Calculated properties

Formula & Space group & Case & Theory & Remark & Result & experiment \\
\hline
hexagonal YPd3Al2 & P6_3/mmc & Zn_Pd center (4-fold site), 1 out of 24 & DFT-LDA & - & N(E) within ~0.4 eV of E_F 0.439 states/eV per atom & - \\
TaSe2 & P-6m2 & Sn substituting for Se (site 1 of 4), 1 in 32 & rVV10 & doubtful: the cells may differ in a second way, such as a distortion that only some of them made, so their differences needn't come from the stated change & N(E) within ~0.4 eV of E_F 0.560 states/eV per atom & - \\
orthorhombic AgPd7Al & Imm2 & - & DFT-LDA & - & N(E) within ~0.4 eV of E_F 0.915 states/eV per atom & - \\
hexagonal Ti2Nb3CN4 & P-6m2 & - & r2SCAN meta-GGA & - & N(E) within ~0.4 eV of E_F 0.443 states/eV per atom & - \\
tetragonal YScSe2 & P4/mmm & neutral Y_i center, 32-atom supercell & HSE06 hybrid DFT & doubtful: a label or description may not fit the structure that was computed & N(E) within ~0.4 eV of E_F 0.419 states/eV per atom & - \\
trigonal Al4N2PAs & P3m1 & - & EV93 & - & N(E) within ~0.4 eV of E_F 0.038 states/eV per atom & - \\
rhombohedral BaMgPdZn & R3m & neutral Pd_i center, 32-atom supercell & vdW-DF3-opt2 & - & N(E) within ~0.4 eV of E_F 0.535 states/eV per atom & - \\
Sc3RuRh2Ga3 & P-62m & neutral Ga vacancy, 27-atom cell & r2SCAN meta-GGA & - & N(E) within ~0.4 eV of E_F 0.651 states/eV per atom & - \\
cubic LaYMn2Al6 & Fm-3m & - & MN12-L & - & N(E) within ~0.4 eV of E_F 0.304 states/eV per atom & - \\
orthorhombic Au4In2SnSb & Pmm2 & - & DFT (PBEsol) & - & N(E) within ~0.4 eV of E_F 0.376 states/eV per atom; ω_max(Γ) of the simulation cell 139.5 cm-1 & - \\
triclinic MnWO4 & P-1 & neutral Va_W center, 36-atom supercell & HSE06 hybrid DFT & - & N(E) within ~0.4 eV of E_F 0.047 states/eV per atom; spin polarisation in the vicinity of the Fermi level 98.75 %; net spin magnetisation per cell 2 Bohr magnetons; largest on-site spin moment 4.476 Bohr magnetons & - \\
Co2FeSi & Fm-3m & - & LDA (VWN) & - & N(E) within ~0.4 eV of E_F 1.228 states/eV per atom; largest on-site spin moment 2.619 Bohr magnetons & ordered moment 2.6 μB (L2_1 full Heusler, for Fe, 300 K, XMCD at L2) \\
Zr2GaC & R-3m & - & HSE06 hybrid DFT & - & N(E) within ~0.4 eV of E_F 0.263 states/eV per atom & - \\
orthorhombic Sc5Ge2Te2 & Cmce & - & DFT-LDA & - & N(E) within ~0.4 eV of E_F 0.829 states/eV per atom & - \\
tetragonal TaRu2Rh & P4/mmm & neutral Va_Ta center, 32-atom supercell & HSE06 hybrid DFT & - & N(E) within ~0.4 eV of E_F 0.788 states/eV per atom & - \\
monoclinic Mn2FeNi2 & C2/m & - & BEEF-vdW & - & N(E) within ~0.4 eV of E_F 1.298 states/eV per atom; spin polarisation in the vicinity of the Fermi level -14.65 %; largest on-site spin moment 2.468 Bohr magnetons & - \\